DFT results

formula; symmetry; system; theory; result; measured
PbSrNb2O6; P4/mmm; +2.4% biaxial strain in the (001) plane, other dimensions held; DFT (r2SCAN); "density of states within about 0.2 eV of the Fermi energy 0.324 states/eV per atom; avg. in-plane stress (+ = tension) 9.531 GPa"; -
zinc-blende CdSe; F-43m; -; DFT (PBEsol); average volume per atom 28.2 Å^3/atom; CdSe (P63mc): volume = 28.05 Å³/atom (diffraction)